First-principles data

## Bi$_{2}$La$_{3}$Te (P$\bar{3}$m1), neutral Te self-interstitial, supercell size: 24 atoms
r2SCAN results
greatest distance moved by any host atom: 0.362 Å

## GaAlCd$_{2}$As$_{2}$S$_{2}$ (Pm)
HSE06 results
alloy formation enthalpy from the R3m parent compounds CdGaAsS and CdAlAsS: 0.695 meV atom⁻¹

## D022 Al$_{3}$Nb (I4/mmm), As at the Nb position, 1 in every 9 substituted
optB88-vdW results
average DOS within approximately ±0.4 eV of the Fermi level: 0.229 states/eV per atom

## ZnHgMg$_{2}$S$_{4}$ (I$\bar{4}$2m)
SCAN+rVV10 results
enthalpy of formation: -1.13 eV/atom

## Rh$_{3}$MgB (Amm2), neutral vacant Mg site, supercell size: 30 atoms, reference: pure elements
MACE-MPA-0 (machine-learned potential) results
E$_{form}$: 2.33 eV

## (0001) Bi$_{2}$Mg$_{3}$ surface (R$\bar{3}$c), 17.2 Å thick film
HSE06 results
electron affinity χ: 4.65 eV

## (110) In$_{2}$PdLa$_{2}$ surface (C2/m), 11.2 Å thick film
PBEsol results
work function Φ: 3.00 eV

## Lu6IrTe2 (P-62m)
r2SCAN results
enthalpy of formation: -0.90 eV/atom

## SnPtCa (P31m), As at the Sn position, 1 in every 9 substituted
HSE03 results
average DOS within approximately ±0.4 eV of the Fermi level: 0.388 states/eV per atom

## NbCoAs (Pnma), (010) surface, 7.4 Å film
HSE06 results
remark: doubtful: it includes the strain energy of another functional's geometry
surface energy γ: 2.26 J m-2

## HfSeH2 (R-3m), sheet, 2 layers
rev-vdW-DF2 results
electron effective mass m*: 0.66 mₑ

## (010) InCu$_{2}$Pt$_{3}$ surface (Cmmm), 18.1 Å thick film
r2SCAN results
work function Φ: 4.78 eV

## (100) LiFrPo surface (P4/nmm), 10.3 Å thick film
r2SCAN+SOC results
remark: doubtful: it includes the strain energy of another functional's geometry
surface energy γ: 0.24 J m-2

## Y$_{3}$GeTe$_{2}$ (C2/m)
PBEsol results
frequency of the lowest Γ-point optical mode (negative values denote imaginary frequencies): 64.39 cm⁻¹

## Ta$_{3}$VTi$_{2}$Ge$_{3}$ (Amm2)
PBEsol results
enthalpy of formation: -0.46 eV/atom

## (101) AgLaF$_{4}$ surface (P4/mmm), 9.9 Å thick film
HSE06 results
E$_{vac}$ − E$_{VBM}$: 7.45 eV

## IrCs$_{3}$H$_{6}$ (Fm$\bar{3}$m)
SevenNet-l3i5+D3(BJ) (machine-learned potential) results
enthalpy of formation: -0.35 eV/atom

## HfTiNbN3 (P3m1), (11-20) surface, 6.2 Å film
r2SCAN results
avg. NN distance r$_{NN}$: 2.044 Å
film thickness measured between the outermost atomic centers: 4.754 Å
minimum nearest-neighbour distance: 1.949 Å

## Ga$_{2}$Mo$_{2}$C (P6$_{3}$/mmc), vanadium at the Mo position, V doping level: 25%
HSEsol results
average DOS within approximately ±0.4 eV of the Fermi level: 0.352 states/eV per atom

## VMo4 (C2/m), (010) surface, 6.6 Å film
r2SCAN results
avg. NN distance r$_{NN}$: 2.619 Å
film thickness measured between the outermost atomic centers: 4.300 Å
minimum nearest-neighbour distance: 2.613 Å

## Cu2Sb-type MnAlGe (P4/nmm), Au substituting for Ge, 1 in 8
PET-OMat-S (machine-learned potential) results
substitution energy E$_{sub}$: 0.11 eV

## AlCu$_{2}$Zr$_{5}$ (C2/m), Ga at the Al position, 1 in every 4 substituted
HSE06 results
average DOS within approximately ±0.4 eV of the Fermi level: 0.645 states/eV per atom

## PbSnO3 (C2/m), (100) surface, 12.6 Å film
PBEsol results
calculated electronic band gap: 2.18 eV
experimental value: bulk PbSnO3 (Fd-3m): band gap 2.8 eV (powder, UV-vis diffuse reflectance)

## Ca5Zn4Ge, (110) film, about 10 Å thick (on the ordered crystal's own axes), with Sr for the outermost Ca
HSE06 results
calculated electronic band gap: 0.00 eV